HSE06 gives YGaSnSi (P4/mmm) (remark: doubtful: the k-mesh, or the interpolation on it, may be too coarse) a near-Fermi-level density of states (DOS, window half-width ≈ 0.2 eV) of 0.324 states/eV per atom.

HSE06 predicts that orthorhombic ZrTi2MoZn2 (#65) (+1.5% uniaxial strain along [001]) has a near-Fermi-level density of states (DOS, window half-width ≈ 0.2 eV) of 0.713 states/eV per atom, a strain energy of 1.310 meV per atom and a uniaxial normal stress (compression negative) of 1.410 GPa.

r2SCAN+SOC gives orthorhombic MgZr4N5 (#71) a near-Fermi-level density of states (DOS, window half-width ≈ 0.2 eV) of 0.241 states/eV per atom.

r²SCAN gives Cu2PbS2Te (Imm2) (at 0.5 GPa) (remark: doubtful: it relaxed to a cell whose proportions differ from the given one's by over 8%) a near-Fermi-level density of states (DOS, window half-width ≈ 0.2 eV) of 0.760 states/eV per atom.

TM gives monoclinic PtCo2Cu2Al5 (#12) a near-Fermi-level density of states (DOS, window half-width ≈ 0.2 eV) of 0.383 states/eV per atom.

LDA (VWN) gives B19 TiAu (#51) (-1.5% uniaxial strain along [010]) a near-Fermi-level density of states (DOS, window half-width ≈ 0.2 eV) of 1.234 states/eV per atom, an average Fermi velocity of 2.633 10⁵ m/s, an electron spin polarization in an energy window around EF of 1.18 % and a max. atomic spin moment ms of 0.309 Bohr magnetons. Experiment gives TiAu (Pmma) an ordered moment of 0.15 μB (for Ti, at 2 K, by neutron diffraction, on a polycrystal).

OFR2 gives hexagonal Cu6Sn2BiSb (#187) (remark: doubtful: the k-mesh, or the interpolation on it, may be too coarse) a near-Fermi-level density of states (DOS, window half-width ≈ 0.2 eV) of 0.328 states/eV per atom.

GGA-PBEsol predicts that orthorhombic RaSr2PdO5 (#71) (-1.6% uniaxial strain along [010]) has a near-Fermi-level density of states (DOS, window half-width ≈ 0.2 eV) of 0.448 states/eV per atom, a strain energy of 2.189 meV per atom and a uniaxial normal stress (compression negative) of -2.687 GPa.